First-principles data

1. CaMn3N3 in P21/m: DFT-r2SCAN plasma frequency 2.09 eV, rms Fermi velocity 2.73 ×10⁵ m/s, resistivity times mean free path 31.5 ×10⁻¹⁶ Ω m², lowest plasma frequency 0.76 eV, highest plasma frequency 3.29 eV, resistivity times mean free path along best axis 12.8 ×10⁻¹⁶ Ω m²
2. tetragonal SrRuGe in P4/nmm, no. 129: r2SCAN+rVV10 quadrupole coupling size (Ru) 83.9 MHz, highest NQR line (Ru) 25.2 MHz, field gradient Vzz (Ge) 1.34 ×10²¹ V/m², field gradient's asymmetry (Ge) 0.00, quadrupole coupling size (Ge) 6.36 MHz, highest NQR line (Ge) 1.06 MHz
3. orthorhombic Ti6MnRu5 in Immm, no. 71: DFT-r2SCAN bulk modulus 224 GPa
4. trigonal Li3LaSb2 in P-3m1, no. 164: DFT-r2SCAN mean Bader basin volume (Li) 3.9 Å³, mean Bader basin volume (La) 24.6 Å³, mean Bader basin volume (Sb) 51.5 Å³
5. tetragonal Ca2CuGa7 in P-4m2, no. 115: DFT-r2SCAN formation energy -0.4 eV/atom
6. CaC2O4·H2O in P21/c: r2SCAN+rVV10 calculated least direct gap 3.99 eV
7. rhombohedral V3Ru4Si in R-3m, no. 166: DFT-r2SCAN magnetisation 0.19 T, spin polarisation at Fermi level 56 %
8. tetragonal Ni5Zn4 in I4/mmm, no. 139: DFT-r2SCAN (remark: metallic, and in good metals electrons carry most of the heat) bulk over shear modulus 2.45, longitudinal sound speed 5.30 km/s, transverse sound speed 2.73 km/s, mean sound speed 3.05 km/s, Debye temperature 402 K, minimum lattice thermal conductivity 1.2 W/(m K)
9. monoclinic KYGeSe4 in P2_1, no. 4: r2SCAN+rVV10 electron density of states mass 3.0 m_e, effective density of conduction states at 300 K 1.3e+20 per cm³, distance to the next conduction band 0.23 eV, hole mass 0.80 m_e, hole density of states mass 1.6 m_e, effective density of valence states at 300 K 5.3e+19 per cm³
10. orthorhombic Rb3Al2(PO4)3 in Cmc2_1, no. 36: DFT-r2SCAN field gradient Vzz (Al) 0.38 ×10²¹ V/m², field gradient's asymmetry (Al) 0.34, quadrupole coupling size (Al) 1.34 MHz, highest NQR line (Al) 0.394 MHz
11. orthorhombic La5ScZn6 in Immm, no. 71: DFT-r2SCAN calculated band gap 0.0 eV
12. rhombohedral NaIn2VF6 in R-3m, no. 166: r2SCAN+U electrons per atom (filled shells, In 5s) 1.8, band centre from the valence band top (filled shells, In 5s) -1.93 eV, electrons per atom (filled shells, In 5p) 0.4, band centre from the valence band top (filled shells, In 5p) -4.70 eV, electrons per atom (filled shells, V 3d) 2.9, band centre from the valence band top (filled shells, V 3d) -2.44 eV
13. orthorhombic In2VO5 in Pna2_1, no. 33: r2SCAN+U elastic constant (C11) 258 GPa, elastic constant (C12) 117 GPa, elastic constant (C13) 138 GPa, elastic constant (C22) 269 GPa, elastic constant (C23) 152 GPa, elastic constant (C33) 348 GPa
14. monoclinic Li2MgVO4 in P2/m, no. 10: DFT-HSE06 calculated least direct gap 3.15 eV
15. monoclinic KGdSiS4 in P2_1, no. 4: r2SCAN+rVV10 electrons per atom (filled shells, S 3p) 4.7, band centre from the valence band top (filled shells, S 3p) -1.82 eV
16. Mg6Pt5 in Cmmm: DFT-r2SCAN plasma frequency 5.32 eV, rms Fermi velocity 7.69 ×10⁵ m/s, resistivity times mean free path 14.6 ×10⁻¹⁶ Ω m², lowest plasma frequency 3.73 eV, highest plasma frequency 6.13 eV, resistivity times mean free path along best axis 11.0 ×10⁻¹⁶ Ω m²
17. FeOF in I41/a: r2SCAN+U distance to the next valence band of its spin 0.00 eV
18. orthorhombic Zr2Ni2Ga in Immm, no. 71: DFT-r2SCAN colour CIELAB (L*) 76, colour CIELAB (a*) 5, colour CIELAB (b*) 1, colour CIELAB (C*) 5
19. hexagonal Y3PtAl3Ge2 in P-62m, no. 189: DFT-r2SCAN reflectance (450 nm) 52 %, reflectance (550 nm) 50 %, reflectance (633 nm) 51 %, reflectance (650 nm) 51 %
20. C10H13NOS in P-1: r2SCAN+rVV10 bulk over shear modulus 2.20, longitudinal sound speed 3.66 km/s, transverse sound speed 1.95 km/s, mean sound speed 2.17 km/s, Debye temperature 308 K, minimum lattice thermal conductivity 0.95 W/(m K)
21. Li3TaO4 in P2/c: DFT-HSE06 calculated least direct gap 6.18 eV, calculated band gap with spin-orbit coupling 6.11 eV, calculated least direct gap with spin-orbit coupling 6.16 eV [expt.: Li3TaO4 (alloy, Fm-3m): smallest direct gap 4.95 eV (diffuse reflectance), band gap 4.65 eV]
22. cubic Th11Ru12C18 in I-43m, no. 217: DFT-r2SCAN states at the Fermi level 0.34 per eV per atom
23. trigonal BaSrGa4O8 in P-31m, no. 162: DFT-HSE06 calculated band gap 4.6 eV
24. Ag5Zn4Ga in P4/mmm: DFT-r2SCAN (remark: metallic, and in good metals electrons carry most of the heat) bulk over shear modulus 4.39, longitudinal sound speed 3.82 km/s, transverse sound speed 1.59 km/s, mean sound speed 1.80 km/s, Debye temperature 214 K, minimum lattice thermal conductivity 0.62 W/(m K)